CuO in P4₂/mmc, N at the O position (N_O), dopant: N, 25% by LDA (VWN) => near-Fermi-level density of states (DOS, window half-width ≈ 0.4 eV) 0.455 states/eV per atom
Ba₂OS in P3m1, (11-20) surface, film thickness 6.9 Å by LDA (remark: doubtful: it includes the strain energy of another functional's geometry) => surface formation energy 0.3 J m-2
epsilon-FeSi in P2₁3, (001) surface, film thickness 11.1 Å by rev-vdW-DF2 (remark: doubtful) => workfunction 4.8 eV
MoIr in R-3m by PBEsol => atomic volume 15 Å³ per atom; vs measured: MoIr (Pmma): volume = 14.64 Å³/atom (diffraction)
cubic Ag₂O, F at the O position (F_O), sublattice concentration 1/8 by LDA (remark: doubtful: it includes the strain energy of another functional's geometry) => substitution energy 0.3 eV
ordered Ge₀.₇₅Si₀.₂₅ in P6₃mc, Sb at the Si position (Sb_Si), sublattice concentration 1/8 by PET-OMAD-S (machine-learned potential) => substitution energy 0.7 eV
MgCd2ZnS3O in Pm by MACE-MPA-0 (machine-learned potential) => VRH shear modulus G 16.78 GPa, VRH Young's modulus 45.10 GPa, maximum phonon frequency at Γ (simulation cell) 444.1 cm-1, formation energy referenced to the Amm2 phases of MgCd₂ZnO₄ and MgCd₂ZnS₄ 39.86 meV atom⁻¹, isotropic Poisson ratio (VRH) 0.344, vL (polycrystal) 4.183 km s⁻¹
rock-salt LiCl in Fm-3m, (001) surface, film thickness 15.4 Å by PBEsol => conduction band minimum below the vacuum level 1.1 eV
LiScTe2 in R3m, (11-20) surface, 4.6 Å film by HSE06 => computed direct band gap 2.626 eV
YGaAl2N4 in P3m1, neutral N vacancy (next to 3 Al and 1 Ga), 32-atom cell by revPBE (remark: doubtful) => net spin magnetization integrated over the cell 0.273 Bohr magnetons, max. atomic spin moment ms 0.048 Bohr magnetons
GeSi5N8 in I-4, neutral Ge-on-Si antisite (site 1 of 2), 28-atom cell by HSE06@PBE => computed widest DOS gap near the Fermi level EF 4.906 eV, computed HOMO-LUMO gap 4.906 eV
InGaZnO₄ in R3m by r²SCAN => heat of formation -1.9 eV atom⁻¹
SnSi₅C₆ in P3m1, neutral missing Si atom (v_Si) (site 2 of 5), calculated in a cell of 36 atoms by PBE => average nearest-neighbor outward relaxation at the defect site 0.334 Å, maximum displacement of a host atom from its unrelaxed position 0.383 Å
YSc₂InN₄ in I-4m2, (100) surface, film thickness 4.6 Å by PBEsol => conduction band minimum below the vacuum level 2.6 eV
GaAlO3 in R32, neutral H interstitial, 40-atom cell, from the pure elements by SevenNet-0 (machine-learned potential) => formation enthalpy 1.3 eV
RhTe₂ in Pnnm, (100) surface, film thickness 8.1 Å by PET-OMat-S (machine-learned potential) => surface formation energy 0.8 J m-2
NaO3I in P213 by MACE-MPA-0 (machine-learned potential) => heat of formation -1.1 eV atom⁻¹; vs measured: NaO3I (Pnma): formation enthalpy = -481.8 kJ/mol (298.15 K, National Bureau of Standards evaluation of thermochemical measurements)
AlSb, (110) surface, film thickness 6.6 Å by r²SCAN => surface formation energy 0.7 J m-2
Ba4Sn2TiRuO12 in I4/mmm by PBE (remark: doubtful) => near-Fermi-level density of states (DOS, window half-width ≈ 0.4 eV) 0.172 states/eV per atom, spin polarization near the Fermi level -74.95 %
PbAlGaO₄ in Cc by SevenNet-l3i5 (machine-learned potential) => transverse wave speed cT in a polycrystalline solid 2.386 km s⁻¹, ΘD (elastic) 318.7 K
hexagonal perovskite RbNiCl₃, neutral missing Ni atom (v_Ni), 30-atom supercell, referenced to the pure elements by r²SCAN => formation enthalpy 3.8 eV
YNbO₄ in P2₁ by MACE-MPA-0 (machine-learned potential) => B0 129 GPa
ordered Zr₀.₅Ti₀.₅N in R-3m, neutral missing N atom (v_N) (next to 6 Ti), calculated in a cell of 32 atoms by PBE => average nearest-neighbor outward relaxation at the defect site 0.098 Å, maximum displacement of a host atom from its unrelaxed position 0.098 Å
BiAsSe2Te in R3m, sheet, 1 layer by r²SCAN+D3(BJ) (remark: doubtful) => valence band maximum below the vacuum level 6.0 eV
HfSnS₄ in P-3m1 by LDA (VWN) => computed widest DOS gap near the Fermi level EF 0.871 eV, computed HOMO-LUMO gap 0.871 eV
ordered Hf₀.₅Ti₀.₅Si in P2₁/m, Mn at the Hf position (Mn_Hf), sublattice concentration 1/8 by PBE => unit-cell parameter a 5.117 Å, lattice constant b 3.702 Å, lattice parameter c 6.719 Å, average bond length at the dopant site (7 nearest neighbors) 2.632 Å, volume change per atom -1.324 %
In4N3P in P-43m, neutral P interstitial, 32-atom cell by vdW-DF-cx (remark: doubtful) => net spin magnetization integrated over the cell 0.002 Bohr magnetons, max. atomic spin moment ms 0.000 Bohr magnetons
Sn₃S₄Se₂ in P3m1 by r²SCAN+rVV10 => computed Eg 1.1 eV
LaBiO₂I₂ in P4mm by r²SCAN+rVV10 => B0 34 GPa
HfZrS₂Te₂, two-dimensional crystal by LDA => computed widest DOS gap near the Fermi level EF 0.236 eV, computed HOMO-LUMO gap 0.000 eV
Ba₃SnTi₂O₉ in Cmm2 by HSEsol => computed widest DOS gap near the Fermi level EF 3.999 eV, computed HOMO-LUMO gap 3.999 eV
rock-salt ZnO in Fm-3m, (110) surface, film thickness 7.7 Å by BLYP+D3 => computed Eg 0.0 eV; vs measured: bulk ZnO (P63mc): band gap = 3.44 eV (0 K, direct)